Simulation summary

Q: What does HSE give for CaPtGa6 [P4/mmm]?
A: The density of states within about 0.2 eV of the Fermi level is 0.224 states/eV per atom.

Q: What does r²SCAN give for Sr4Hf3O10 [I4/mmm] (at 15 GPa)?
A: The change in volume is -7.717 %.

Task: estimate the BLYP result for KLaZr2O6 [Amm2, #38].
Answer: computed band gap 3.23 eV

Task: estimate the r²SCAN result for Ir2Rh3Ag [P3m1, #156].
Answer: volume 14.6 Å³ per atom

Task: estimate the GGA-PBEsol result for AgAlGeS4 [I-4, #82] (+2% [001] uniaxial strain, lateral dimensions fixed).
Answer: computed smallest direct gap 2.170 eV

Q: What does r²SCAN give for Pt2Pd3Cu [P4/mmm, #123]?
A: The density of states within about 0.2 eV of the Fermi level is 1.431 states/eV per atom.

Q: What does SCAN+rVV10 give for Mo2TiZr2N5 [R3m, #160]?
A: The density of states within about 0.2 eV of the Fermi level is 0.492 states/eV per atom.

Q: What does r²SCAN give for Y2SeO6 [I-42m] (-3% biaxial strain in the (110) plane)?
A: The volume is 13.0 Å³ per atom.

Task: estimate the r²SCAN result for TaMo8 [I4/mmm, #139] (at a pressure of 6 GPa).
Answer: change in volume -2.143 %

When FeNbF6 (R-3) at ambient pressure is measured, the volume is 14.85 Å³/atom (diffraction).
Q: What does rVV10 give for FeNbF6 [Fm-3m] (at 6 GPa)?
A: The volume is 15.6 Å³ per atom.

Task: estimate the PET-OMat-S (machine-learned potential) result for scheelite-type LuVO4 [I41/a, #88] (strained +0.75% in shear between [001] and [100]).
Answer: energy relative to the unstrained cell 0.109 meV/atom and shear stress 0.408 GPa

Task: estimate the r²SCAN result for MgCdHg2Se4 [Pmm2].
Answer: transverse speed of sound in a polycrystal 1.555 km/s and elastic Debye temperature 170.6 K

Q: What does r2SCAN0 give for LiHoO2 [R-3m]?
A: The computed band gap is 6.94 eV.

Q: What does HSE give for ZrVCu2Ga4 [P4mm] (-3% uniaxial strain along [100])?
A: The volume is 15.2 Å³ per atom.

Q: What does SevenNet-l3i5 (machine-learned potential) give for Ir3Ge [Pm-3m, #221] (remark: without LO-TO splitting)?
A: The highest zone-center phonon frequency is 140 cm⁻¹.

Task: estimate the LDA+SOC result for MnAg3 [Pm-3m] (on the lattice of MnPt3).
Answer: net magnetic moment 1.00 μB per atom